Simulation summary

[PBEsol] AgAl (P3̄m1): ρλ along the c-axis = 13.28 10⁻¹⁶ Ω m²
[r²SCAN] Co (Fm-3m), -2.4% biaxial strain in the (001) plane: magnetic moment = 1.8 μB/atom [experimental value: unstrained Co (fcc, Fm-3m): saturation moment per atom 1.75 μB (0 K)]
[PET-OMAD-S (machine-learned potential)] pyrite-type PtSb2 (Pa-3): Hill shear modulus = 51.25 GPa, Hill-averaged Young's modulus = 132.6 GPa, C11 = 184.2 GPa, C12 = 68.21 GPa, C44 = 47.19 GPa, ν_H = 0.293 [experimental value: C11 260 GPa (pyrite, single crystal, 298 K, ultrasonic pulse-echo), C12 68 GPa (pyrite, single crystal, 298 K, ultrasonic pulse-echo), C44 59 GPa (pyrite, single crystal, 298 K, ultrasonic pulse-echo)]
[PET-OMat-S (machine-learned potential)] N₃NbTiZr (P3m1) (remark: without LO-TO splitting): top zone-centre optical mode = 530 1/cm
[SevenNet-l3i5 (machine-learned potential)] ordered ZnSn₀.₅Si₀.₅O₃ (R3): volume per atom = 11 Å³/atom
[GFN1-xTB (tight binding)] wurtzite SiGe (P63mc): lowest optical-branch frequency at the BZ center (negative for an imaginary mode) = 62.44 1/cm
[PBEsol] TiO2-II (Pbcn), -1% biaxial strain in the (001) plane: volume per atom = 10 Å³/atom [experimental value: unstrained TiO2 (P42/mnm): volume 10.38 Å³/atom (diffraction)]
[PBEsol] Al₂S₆Zn₃ (R3): formation energy per atom = -0.9 eV atom⁻¹
[PBEsol] Al₄CuNiW₂ (P4/mmm), -0.8% isotropic strain within the (001) plane: volume per atom = 14 Å³/atom
[rev-vdW-DF2] h-boron nitride, under 1.5 GPa pressure: volume per atom = 9 Å³/atom [experimental value: BN (P63/mmc) at ambient pressure: volume 9.04 Å³/atom (diffraction)]
[PBEsol] AgRu (P6̄m2): lowest optical-branch frequency at the BZ center (negative for an imaginary mode) = 90.28 1/cm
[PBEsol] N₂VW (Imm2), +2% isotropic strain within the (010) plane: maximum distance from N to its first-shell neighbors = 2.141 Å, strain component in the direction normal to (010) = -0.924 %
[LDA] zinc-blende cadmium oxide, +1% isotropic strain within the (110) plane: lowest optical-branch frequency at the BZ center (negative for an imaginary mode) = 341.6 1/cm
[PET-OMat-S (machine-learned potential)] Mn2SeTe (P-6m2), +2.4% biaxial strain in the (0001) plane: volume per atom = 22 Å³/atom
[PBE+U] Ba4VO6 (R-3c): volume per atom = 18 Å³/atom
[GW (G0W0@LDA)] 2H-tungsten ditelluride (P6₃/mmc): calculated energy gap = 1.1 eV [experimental value: WTe2 (1T' monolayer, Pmn21): band gap 0.06 eV (monolayer, film, doped, ARPES)]
[PBE+D3(BJ)] strontium stannate (P4/mbm) (remark: doubtful: it includes the strain energy of another functional's geometry): formation energy per atom = -2.2 eV atom⁻¹
[LDA] ordered FeS₀.₂₅Te₀.₇₅ (Amm2): formation energy per atom = -0.1 eV atom⁻¹
[RPBE] ordered W₀.₅Mo₀.₅O₂ (Cmmm), uniaxially strained by +0.75% along [010] (remark: doubtful: it includes the strain energy of another functional's geometry): E(ε) − E(0) = -1.161 meV/atom
[PBEsol] ordered Sn₀.₅Si₀.₅O₂ (F4̄3m), using the TiSiO₄ cell parameters: C11 = 153.6 GPa, C12 = 154.4 GPa, C44 = 14.91 GPa
[r²SCAN] CdCuAl4O8 (F-43m) (remark: doubtful): near-Fermi-level density of states (DOS, window half-width ≈ 0.4 eV) = 0.222 states/eV per atom, spin polarization near the Fermi level = -97.00 %
[PBE] ClNiPZn (I4̄m2), under 3 GPa pressure: volume per atom = 16 Å³/atom
[rev-vdW-DF2] P4S5 (P21/m), +1.8% shear strain between [100] and [010] (remark: doubtful): conduction-band effective mass = 0.85 mₑ
[HSE06] MoWSe4, sheet (remark: doubtful: the k-points may have missed a band edge, or a crossing of bands): ionization potential = 5.5 eV